Simulation summary

When monoclinic Ag2ZnSiSSe3 (Cm) (-2.4% biaxial strain in the (001) plane) is calculated with B3LYP, the calculated minimum direct band gap is 2.313 eV.

We ran vdW-DF on monoclinic K3AsP2 (C2/c) (-0.8% uniaxial strain along [100]) and found that its calculated minimum direct band gap is 0.602 eV.

When monoclinic Rb3NaAg2Bi2 (Pm) is calculated with DSH, the calculated minimum direct band gap is 1.411 eV.

We ran PBEsol on Cs3RhF6 (C2/m) (+2% uniaxial strain along [010]) and found that its calculated minimum direct band gap is 2.048 eV.

We ran HSE06+D3(BJ) on Al7PAs6 (R3m) (+2% biaxial strain in the (0001) plane) and found that its calculated minimum direct band gap is 2.410 eV.

We ran PBEsol+D3(BJ) on trigonal Cd2Be4Se3Te3 (P3m1) (+2.4% biaxial strain in the (0001) plane) and found that its calculated minimum direct band gap is 0.605 eV.

We ran r2SCAN on orthorhombic Cd2Pb3S3Se2 (Imm2) and found that its calculated minimum direct band gap is 1.241 eV.

When rhombohedral Pb2Mg2S3Se (R3m) is calculated with GW (G0W0 from r²SCAN), the calculated minimum direct band gap is 1.936 eV.

We ran DD-r²SCANH on orthorhombic Bi2TeO6 (Cmce) and found that its calculated minimum direct band gap is 3.208 eV and its median ħω of optical transitions is 8.730 eV.

When rhombohedral Pb4CdSe2Te3 (R3m) is calculated with HSE06, the calculated minimum direct band gap is 1.137 eV.

We ran HISS on CS2 (P42/mnm) (at 0.5 GPa) and found that its calculated minimum direct band gap is 3.991 eV.

We ran HSE06 on β-Ga2Se3 (Cc) (+1% uniaxial strain along [001]) and found that its calculated minimum direct band gap is 2.114 eV. Experimentally, unstrained Ga2Se3 (Cc) has a band gap of 2.28 eV (optical absorption edge).